Simulation summary

Zn2Cd4SeS3Te2 (No. 5) by Stillinger-Weber (force field) → average volume per atom 26.2 Å³/atom
MoTi3Si2 (No. 164) by r2SCAN → average volume per atom 14.8 Å³/atom
Cr3Ge (No. 223) by r2SCAN → average volume per atom 11.7 Å³/atom
LiNbO3-type zinc metastannate, +2.25% uniaxial deformation along [0001] by SevenNet-l3i5 (machine-learned potential) → average volume per atom 11.9 Å³/atom
BaIrBr6 (R-3m) by SevenNet-0 (machine-learned potential) (remark: doubtful: it relaxed to a cell whose proportions differ from the given one's by over 8%) → average volume per atom 33.4 Å³/atom
RhB2 (No. 59) by LDA → average volume per atom 8.9 Å³/atom
ordered MgS0.25Se0.75 (No. 221), +0.8% uniaxial deformation along [110] by PET-OMAD-S (machine-learned potential) → average volume per atom 19.6 Å³/atom
hcp indium, unrelaxed symmetry: Cmcm by GAM → average volume per atom 27.6 Å³/atom; vs measured: In (I4/mmm): volume = 26.02 Å³/atom (diffraction)
B20 RuGe (No. 198), +0.5% uniaxial deformation along [110] by SevenNet-0 (machine-learned potential) → average volume per atom 14.7 Å³/atom
Zr2Hf3S6Se4 (No. 156) by rVV10 → average volume per atom 24.1 Å³/atom
TaNbSi3C5 (P3m1), at 4.5 GPa by PET-OMat-S (machine-learned potential) → average volume per atom 11.8 Å³/atom
HfTe (No. 109) by N12-SX → average volume per atom 23.1 Å³/atom
MgCdSe2 (R3m) by HSE06 → average volume per atom 27.6 Å³/atom
BiIn2YSeS3 (No. 6) by PET-OMAD-S (machine-learned potential) → average volume per atom 25.7 Å³/atom
SrZrO3 (Imma) by rigid-ion Morse (force field) → average volume per atom 14.1 Å³/atom; vs measured: SrZrO3 (Pnma): volume = 13.79 Å³/atom (diffraction)
W2S3Te (P3m1), +2% uniaxial strain along [11-20] by r2SCAN+D3(BJ) → average volume per atom 19.8 Å³/atom
copper gallium telluride (CuGaTe2) (No. 115) by r2SCAN → average volume per atom 27.3 Å³/atom
ZrAl2 (P6/mmm), -1.5% uniaxial strain along [1-100] by HSEsol → average volume per atom 17.5 Å³/atom
Lu4SrBa2O9 (No. 146) by r2SCAN+D3(BJ) → average volume per atom 15.7 Å³/atom
divanadium nitride (V2N) (No. 58) by PBEsol → average volume per atom 10.1 Å³/atom
ZnHf (No. 221) by PBEsol → average volume per atom 17.3 Å³/atom
WTiGe2 (P-6m2) by LDA → average volume per atom 15.2 Å³/atom
AlFe4VSi2 (No. 166), under biaxial strain of -0.75% in the (10-10) plane by HISS → average volume per atom 10.2 Å³/atom
Au10MoCr (No. 12) by PBEsol (remark: doubtful) → average volume per atom 16.7 Å³/atom